DFT results

compound; symmetry; system; experiment; functional; remark; theoretical band gap [eV]
O₆PbSc₂Sr; P4/mmm; at a pressure of 3 GPa; -; GGA-PBEsol; -; 0.00
C₈PbSi₇; P3m1; -; -; GGA-PBE; doubtful: the gap is so narrow that the bands may be crossed or inverted; 0.11
AsBe₂Na₂Sb; P6̄m2; -; -; PBE0@PBE; -; 1.96
AlAs₄Ga₆P₃; R3m; -; -; SCAN; -; 1.24
HfSe₄Ti; P4̄m2; -; -; r²SCAN+SOC; -; 0.22
Al₂GaInO₆; R3; -; -; GW (G0W0 from PBE); -; 4.80
Bi₂GeTe₄; -; 2D sheet, biaxial strain ε_∥ = +2%; -; PW91; -; 0.82
Zn7S4Se3; R3m; +2.4% biaxial strain in the (0001) plane, other dimensions held; -; GGA-PBEsol; -; 1.20
NbO₅Ta; I4mm; -; -; r²SCAN; -; 1.74
Au₂Li₄PbSn; R3m; -; -; revPBE; -; 0.00
CaF₂I₂Zn; R3̄m; -; -; PBE0@PBE; -; 5.17
OSm; F4̄3m; at a pressure of 12 GPa; -; PW91; -; 0.00
SrZnF4; P4/mmm; -; -; HSE06@PBE; -; 6.27
Cd₄S₃Se; Pm; -; -; rSCAN; -; 1.33
AlB7N8; Cmm2; -3% uniaxial strain along [001]; -; PBE+D3(BJ); -; 3.93
B32 NaTl; -; (110) plane strained biaxially by +3%, remaining dimensions unchanged; -; GGA-PBE; -; 0.00
Ba₂O₆TiZr; P4/mmm; at a pressure of 8 GPa; Ba2O6TiZr (alloy, Pm-3m) at ambient pressure: band gap = 3.3 eV (diffuse reflectance); BLYP; -; 1.98
S₃SeSnV; P2₁/m; -; -; LDA; -; 0.00
cubic double perovskite Ba₂CaMoO₆; -; -; -; HSE06@PBE; -; 3.94
M-type LuO₄Ta; C2/c; -; -; HSE06+D3(BJ); -; 5.70
MgSnGe2O7; C2; -; -; vdW-DF-C09; -; 2.20
ideal β-cristobalite GeO₂; Fd3̄m; using the TiO₂ cell parameters; unstrained GeO2 (rutile, P42/mnm): optical gap = 5.35 eV (direct-allowed transition); HSE; -; 2.59
O₆TeZn₃; R3; -; -; mBJ; -; 2.94
ZnMg3O4; P4mm; -; -; PBE0@PBE; -; 2.49
InSb₃Se₆; -; 2D sheet; -; PBEsol+D3; -; 0.60
MoS₃Se₃W₂; -; 2D sheet; -; HSE03; -; 1.99
N₈Si₃Zr₃; R3; (0001) plane strained biaxially by -4.5%, remaining dimensions unchanged; -; LDA; -; 2.62
ClCuLaN; R3m; at a pressure of 1.5 GPa; -; HSEsol; -; 3.22
cubic perovskite KMgF3; Pm-3m; +3.6% biaxial strain in the (001) plane, other dimensions held; -; PBE0@PBE; -; 9.46
ReTe₄V; P6̄m2; at a pressure of 3 GPa; -; HSEsol; -; 0.00
O₂SnZn; I4mm; -; -; HSE; -; 2.22
CrMg₂O₈S; Amm2; -; -; PBE+U; -; 2.73